DFT results

crystal	symmetry	system	theory	remark	maximum zone-center phonon frequency (no LO-TO splitting) [cm⁻¹]	expt.
Al$_2$Ga$_5$SbAs$_6$	R3m	+1% uniaxial strain parallel to [11$\bar{2}$0]	DFT (r2SCAN)	without LO-TO splitting	378	-
KScF$_4$	P4/mmm	lattice parameters set to ScAgF$_4$ values	DFT (r2SCAN)	without LO-TO splitting	493	-
InAl3N3As	P3m1	-	PET-OMAD-S (machine-learned potential)	without LO-TO splitting	696	-
AuCaGe	P$\bar{6}$m2	lattice parameters set to BaAuGe values	PET-OMat-S (machine-learned potential)	without LO-TO splitting	166	-
iodine trifluoride	Cmc2$_1$	-	rVV10	doubtful; without LO-TO splitting	538	-
CoMnP$_4$	P2/m	-	DFT (PBEsol)	without LO-TO splitting	472	-
Sn$_4$N	Cmmm	-	DFT (r2SCAN)	without LO-TO splitting	188	-
L12 Cu$_3$Pd	Pm$\bar{3}$m	-	optB88-vdW	without LO-TO splitting	229	-
SbGeSi$_6$	R3	-	DFT (PBEsol)	without LO-TO splitting	457	-
CsRbCa2Sb2	P4mm	-	PET-MAD-S 1.6 (machine-learned potential)	without LO-TO splitting	196	-
AuLaSe$_2$	Pnnm	-4.5% (010) biaxial strain, out-of-plane dimension fixed	PET-OMat-S+D3(BJ) (machine-learned potential)	without LO-TO splitting	225	-
Ga$_2$In$_3$P$_4$As	Imm2	(001) in-plane biaxial strain of -0.5%	hybrid DFT (HSE06)	without LO-TO splitting	359	-
SnIn$_2$S	I$\bar{4}$2d	+2.25% uniaxial strain parallel to [110]	DFT (r2SCAN)	without LO-TO splitting	223	-
Al$_3$Ni$_5$	Cmmm	+3% (010) biaxial strain, out-of-plane dimension fixed	DFT (PBEsol)	without LO-TO splitting	360	-
RbLi2YCl6	R-3	-	SG4	without LO-TO splitting	323	-
AlAu$_2$	P2$_1$/m	-	DFT (PBEsol)	without LO-TO splitting	294	-
Mg$_2$BrI$_3$	Pm	-3% uniaxial strain parallel to [010]	HSE06+D3	without LO-TO splitting	283	-
hcp gold	-	+1% axial strain along [11$\bar{2}$0] at fixed cross-section	HSE12s	without LO-TO splitting	139	-
half-Heusler SnAlLi	-	-	PET-OMAD-S (machine-learned potential)	without LO-TO splitting	282	-
SrGa2Si2	P-3m1	-	DFT (PBEsol)	without LO-TO splitting	317	-
CoIrRuNb	Pmmm	-	DFT (PBEsol)	without LO-TO splitting	214	-
copper gallium oxide	I$\bar{4}$2d	-	PET-OMAD-S (machine-learned potential)	without LO-TO splitting	637	CuGaO2 (rhombohedral delafossite, R-3m): highest zone-centre phonon 729 cm⁻¹ (Raman spectroscopy)
titanium dioxide-II	-	-	DFT (r2SCAN)	without LO-TO splitting	823	TiO2 (rutile, P42/mnm): highest zone-centre phonon 826 cm⁻¹ (Raman-active B2g mode)
GaInBSb$_3$	Imm2	-	DFT (PBEsol)	without LO-TO splitting	478	-
Si$_3$C	Imm2	(001) in-plane biaxial strain of -1.5%	CHGNet 0.3.0 (machine-learned potential)	without LO-TO splitting	782	-
TaGaBa$_2$O$_6$	Fm$\bar{3}$m	-	DFT (PBEsol)	without LO-TO splitting	787	-
L12 SnNi$_3$	Pm$\bar{3}$m	+3% (001) biaxial strain, out-of-plane dimension fixed	HSE12	without LO-TO splitting	228	-
CrTa$_3$	P4/mmm	-	SevenNet-l3i5 (machine-learned potential)	without LO-TO splitting	233	-
MgCaSrSe$_3$	C2/c	-	DFT (PBEsol)	without LO-TO splitting	248	-
CdSe	R3m	-1% uniaxial strain along [1-100]	hybrid DFT (HSE06)	without LO-TO splitting	199	-
InAg$_2$Cu	I4/mmm	-	DFT (PBEsol)	without LO-TO splitting	172	-
ZnAuMg$_2$Ba	I4mm	-	DFT (PBEsol)	without LO-TO splitting	235	-